{"formula": "BaYAgSe3", "sg": "Cmcm", "xc": "PET-OMAD-S (machine-learned potential)", "E_form [eV/atom]": -1.57}
{"formula": "Hf2Rh", "sg": "Fd-3m", "xc": "MS-B86bl", "remark": "doubtful: it includes the strain energy of another functional's geometry", "E_form [eV/atom]": -0.63, "experiment": "formation enthalpy -201 kJ/mol, or -0.693 eV per atom (give or take 0.016)"}
{"formula": "BaAuAl2Ge", "sg": "I4mm", "xc": "PET-MAD-S 1.6 (machine-learned potential)", "E_form [eV/atom]": -0.64}
{"formula": "Ga5BAs6", "sg": "Pm", "xc": "r2SCAN", "E_form [eV/atom]": -0.31}